DFT results

Crystal & Symmetry & System & Method & Work function [eV] & experiment \\
\hline
TiW₄ & Fmmm, no. 69 & (010)-oriented surface, 4.5 Å film & PBEsol & 4.73 & - \\
CuZnO2 & Pmma & (110) surface, 6.0 Å film & PBEsol & 4.52 & - \\
NiAuCu2In2 & P3m1 & (11-20) surface, 6.6 Å film & PBEsol & 4.58 & - \\
WTe2 & Pmn21 & sheet, 3 layers & PBE & 4.36 & WTe2 (Pmn21): work function 4.9 eV ((001) face, laser ARPES) \\